[PBE] rhombohedral HgMgSeTe [No. 160]: cell volume per atom = 32.0 A^3/atom
[PET-OMAD-S (machine-learned potential)] SrMg2As2 [P-3m1]: cell volume per atom = 24.6 A^3/atom
[PBE] Nb₂CIn MAX phase: cell volume per atom = 15.9 A^3/atom
[BLYP] A15 PtV₃: E_form = -0.42 eV per atom
[PBEsol] L12 Pt₃In [No. 221]: electron-phonon mass enhancement parameter λ = 0.395, electron mean free path λ (300 K) = 5.747 nm
[PBEsol] tetragonal B₂AsSb [No. 115], -2.25% biaxial strain parallel to (001): lowest optical phonon frequency at Γ (imaginary shown as negative) = 151.9 cm^-1, κ_l,avg (300 K) = 317.5 W/(m K), lattice thermal conductivity κ_⊥ (normal to c) at 300 K = 365.4 W/(m K), c-axis κ_lat at 300 K = 221.6 W/(m K), κ_l,avg (300 K, no isotope scattering) = 403.4 W/(m K)
[LDA] tetragonal AlIn₂P₂Sb [No. 119]: E_form = -0.24 eV per atom
[r2SCAN] tetragonal VLuSe₄ [No. 141]: mass density = 5.593 g cm⁻³, average nearest-neighbor distance ⟨d_NN⟩ = 2.358 angstrom, lattice parameter a = 9.234 angstrom, unit cell dimension c = 7.545 angstrom, mean first-shell distance at the Se site = 2.253 angstrom
[rev-vdW-DF2] cubic PdTiSi [No. 216], fixed HfPdSi cell: calculated E_g (direct) = 1.378 eV
[PBE] perovskite MgKF₃: cell volume per atom = 13.3 A^3/atom [measured: volume 12.67 Å³/atom (diffraction)]
[LDA] LuBi2O4Br [P4/mmm], on the lattice of LuBi2O4Cl: calculated bandgap = 1.08 eV
[MS2] HfTiB4 [Pmmm] (remark: doubtful: it includes the strain energy of another functional's geometry): ΔH_mix relative to TiB₂ (P6/mmm) and HfB₂ (P6/mmm) = 20.44 meV per atom
[PBE] hexagonal BeHf₃ [No. 194]: calculated bandgap = 0.00 eV
[HSE06@PBE] B3 BeSe: calculated bandgap = 3.44 eV [measured: band gap 4.2 eV]
[PBE] trigonal ordered In₀.₅Al₀.₅P [No. 156]: calculated bandgap = 1.47 eV [measured: In0.5Al0.5P (alloy, F-43m): smallest direct gap 2.61 eV (film, 6e+17 carriers per cm³, p-type cladding layer in laser structure, photoreflectance)]
[MACE-MPA-0 (machine-learned potential)] L11 CuPt, at a pressure of 3 GPa: cell volume per atom = 13.8 A^3/atom
[PBEsol] cubic ordered AlAs₀.₂₅P₀.₇₅ [No. 215] (remark: doubtful): average ε_∞ = 8.605, long-wavelength index of refraction (isotropic average) = 2.933
[PBEsol] cubic Cu₃Li [No. 221]: longitudinal sound velocity v_l (polycrystalline) = 4.832 km s⁻¹, polycrystalline transverse sound velocity = 2.473 km s⁻¹, Debye temperature from elastic constants = 365.9 K
[PET-MAD-S 1.6 (machine-learned potential)] fluorite-type LuH2 [Fm-3m], +0.75% biaxial strain in the (001) plane: cell volume per atom = 10.4 A^3/atom [measured: unstrained LuH2 (Fm-3m): volume 10.62 Å³/atom (diffraction)]
[PBEsol] tetragonal Pt₂Ti₂GeSi [No. 115], +6.75% shear, axes [001] and [110]: calculated bandgap = 0.59 eV
[PBEsol] AlB2-type YB₂, -1.2% biaxial strain parallel to (0001): ρ_ph(300 K) in the ab plane = 11.55 μΩ·cm, phonon-limited electrical resistivity ρ_c at 300 K = 14.70 μΩ·cm, electron-phonon mass enhancement parameter λ = 0.389, electron mean free path λ (300 K) = 10.06 nm [measured: unstrained YB2 (AlB2 type, P6/mmm): resistivity 39 μΩ cm (single crystal, in the basal plane); unstrained YB2 (P6/mmm): resistivity 39 μΩ cm (298 K)]
[PBEsol] cubic NiHfGe [No. 216]: polycrystalline Poisson's ratio ν (Hill average) = 0.261, longitudinal sound velocity v_l (polycrystalline) = 5.127 km s⁻¹, polycrystalline transverse sound velocity = 2.918 km s⁻¹, Debye temperature from elastic constants = 382.2 K
[PBEsol] trigonal CuAgIrRu [No. 156]: average DOS within approximately ±0.2 eV of the Fermi level = 0.758 states/eV per atom, mean carrier speed at the Fermi energy = 4.663 10⁵ m/s, G_VRH = 88.93 GPa, polycrystalline Young's modulus (Hill) = 235.0 GPa, c11 = 419.0 GPa, c12 = 162.9 GPa
[PBEsol] cubic LiNaO [No. 216]: mass density = 2.225 g cm⁻³, average nearest-neighbor distance ⟨d_NN⟩ = 2.233 angstrom, avg. distance from Li to its 4 NNs = 2.233 angstrom, avg. distance from Na to its 4 NNs = 2.233 angstrom